r2SCAN meta-GGA predicts that Ta₂Co (space group I4/mcm) has a mean atomic volume of 15.3 Å3/atom. Experiment gives it a volume of 15.49 Å³/atom (diffraction).
MACE-MPA-0+D3(BJ) (machine-learned potential) predicts that Th2SnPbS6 (space group P-1) (2 + 2 superlattice) has a mean atomic volume of 24.4 Å3/atom.
SevenNet-0 (machine-learned potential) gives B2 NdCd a mean atomic volume of 28.8 Å3/atom.
BEEF-vdW predicts that Na₂RhSbSe₄ (space group P2/m) (1 + 1 superlattice) has a mean atomic volume of 23.9 Å3/atom.
SevenNet-0 (machine-learned potential) gives Nb₂Fe (space group I4/mmm) (remark: doubtful: it relaxed to a cell whose proportions differ from the given one's by over 8%) a mean atomic volume of 15.7 Å3/atom.
r2SCAN meta-GGA predicts that AgAu (space group P4/nmm) (2 + 2 superlattice) has a mean atomic volume of 17.6 Å3/atom.
DFT-LDA gives Li₂Se₂AsPS₂ (space group Pm) (3 + 3 superlattice) a mean atomic volume of 18.4 Å3/atom.
PET-OMat-S (machine-learned potential) predicts that Pb2Si5Ge5 (space group Pm) (1 + 1 superlattice) has a mean atomic volume of 24.9 Å3/atom.
SCAN predicts that ZrRhPdAg (space group Pmmm) has a mean atomic volume of 16.1 Å3/atom.
WC predicts that AuIn (space group P63/mmc) has a mean atomic volume of 22.2 Å3/atom.
r2SCAN meta-GGA predicts that NbMoB₄ (space group P6/mmm) (1 + 1 superlattice) has a mean atomic volume of 9.0 Å3/atom.
DFT (PBEsol) predicts that Fe4Co2SiGe (space group Pmn21) (2 + 2 superlattice) has a mean atomic volume of 10.9 Å3/atom.
HSE06 hybrid DFT gives ordered Ba₀.₅Sr₀.₅Pb₂ (space group P2₁/m) (2 + 2 superlattice) a mean atomic volume of 36.5 Å3/atom.
MACE-MPA-0 (machine-learned potential) gives Y4Ru2Zn2BC (space group Pmma) (2 + 2 superlattice) a mean atomic volume of 19.9 Å3/atom.
GFN1-xTB (tight binding) gives B₄SbAsP₂ (space group Pm) (1 + 1 superlattice) a mean atomic volume of 13.3 Å3/atom.
DFT (PBEsol) predicts that CuAlBr4 (space group I-4) has a mean atomic volume of 28.6 Å3/atom. In the lab, CuAlBr4 (P-42c) shows a volume of 29.04 Å³/atom (293 K, diffraction).
optPBE-vdW gives MoWBC2 (space group Imm2) (1 + 1 superlattice) a mean atomic volume of 9.5 Å3/atom.
DFT (PBEsol) gives NbNiPt (space group Pmmm) (1 + 1 superlattice) a mean atomic volume of 14.2 Å3/atom.
DFT (PBEsol) gives AgCuAuI₄ (space group I-4) a mean atomic volume of 31.6 Å3/atom.
DFT (PBEsol) gives L21 TaNi₂Al a mean atomic volume of 13.0 Å3/atom.
DFT-LDA gives ScAlTe2 (space group P-6m2) (2 + 2 superlattice) a mean atomic volume of 24.8 Å3/atom.
PET-OMat-S (machine-learned potential) gives ordered PdAl₀.₅Ga₀.₅ (space group P4/mmm) (3 + 3 superlattice) a mean atomic volume of 14.9 Å3/atom.
DFT (PBEsol) predicts that MnFeCo₆Ga₄ (space group Cmmm) (2 + 2 superlattice) has a mean atomic volume of 11.5 Å3/atom.
HISS predicts that ScCoC₂ (space group Amm2) has a mean atomic volume of 10.2 Å3/atom.